Calculated properties

monoclinic NaHg2AlO4 (P2/c) by hybrid DFT (HSE06) => computed direct band gap 3.59 eV
trigonal HgCd4Se5 (P3m1) by hybrid DFT (HSE06) => computed direct band gap 0.94 eV
Y2S3 (Fddd) by hybrid DFT (HSE06) => computed direct band gap 2.74 eV [expt.: Y2S3 (monoclinic, P21/m): band gap 2.58 eV]
monoclinic GdSn2TaV8O28 (P21/c) by hybrid DFT (HSE06) => computed direct band gap 4.02 eV
tetragonal Li4Al3Sb2Te2I3 (I-4m2) by hybrid DFT (HSE06) => computed direct band gap 2.15 eV
tetragonal lithium thioantimonate (Li3SbS4) (I-42m) by r2SCAN+rVV10 => computed direct band gap 2.66 eV
tetragonal copper(I) vanadate (Cu3VO4) (I-42m) by r2SCANh => computed direct band gap 1.48 eV, density ρ 5.51 g cm⁻³, energy relative to competing phases 60 meV per atom [expt.: optical gap 1.17 eV (roughly, at an unstated temperature, by diffuse reflectance, on a powder)]
Si7C6 (P2221) by DFT (r2SCAN) => computed direct band gap 2.06 eV
orthorhombic Ba12Zn11PdZr2S28 (Fmm2) by HSEsol => computed direct band gap 1.61 eV, density ρ 4.60 g cm⁻³
V2W2O11 (P-1) by r2SCAN+D4 => computed direct band gap 2.06 eV
Be8BCl3F16 (Imm2) by hybrid DFT (HSE06) => computed direct band gap 6.49 eV
trigonal SrY3Si8CN13 (P3) by hybrid DFT (HSE06) => computed direct band gap 4.39 eV, computed band gap in the presence of spin-orbit coupling 4.38 eV
tetragonal LuPaO4 (I41/amd) by hybrid DFT (HSE06) => computed direct band gap 4.59 eV, density ρ 10.43 g cm⁻³, energy relative to competing phases -120 meV per atom
Sc4N3H3 (P-3m1) by hybrid DFT (HSE06) => computed direct band gap 1.04 eV
orthorhombic Ga5AlSb5As (Pmm2) by hybrid DFT (HSE06) => computed direct band gap 0.95 eV, computed band gap in the presence of spin-orbit coupling 0.68 eV
monoclinic Sr2AgAlAs2Se (P2/m) by hybrid DFT (HSE06) => computed direct band gap 1.15 eV, density ρ 5.02 g cm⁻³
orthorhombic Ca3AsN (Pnma) by hybrid DFT (HSE06) => computed direct band gap 1.70 eV, computed band gap in the presence of spin-orbit coupling 1.67 eV
monoclinic copper indium sulfide (CuInS2) (Cm) by hybrid DFT (HSE06) => computed direct band gap 0.84 eV, density ρ 4.66 g cm⁻³, energy relative to competing phases 34 meV per atom [expt.: CuInS2 (chalcopyrite, I-42d): band gap 1.53 eV (single crystal, 300 K, spectroscopic ellipsometry), density 4.75 g/cm³]
Ba3Pt2TiO9 (P63/mmc) by hybrid DFT (HSE06) => computed direct band gap 3.20 eV
trigonal Rb2ScInO4 (P-3m1) by hybrid DFT (HSE06) => computed direct band gap 4.23 eV, computed band gap in the presence of spin-orbit coupling 4.22 eV, density ρ 5.45 g cm⁻³, energy relative to competing phases 11 meV per atom
GaPHCl (P-3m1) by HSE06+D3 => computed direct band gap 2.83 eV, computed band gap in the presence of spin-orbit coupling 2.80 eV, density ρ 2.81 g cm⁻³, energy relative to competing phases 103 meV per atom
ZnAlPSe (P3m1) by hybrid DFT (HSE06) => computed direct band gap 2.96 eV, computed band gap in the presence of spin-orbit coupling 2.61 eV
monoclinic Li2MgSiTe2Se2 (C2) by r2SCAN+rVV10 => computed direct band gap 2.25 eV
tetragonal YCuF4 (I41/a) by hybrid DFT (HSE06) => computed direct band gap 3.26 eV, computed band gap in the presence of spin-orbit coupling 3.23 eV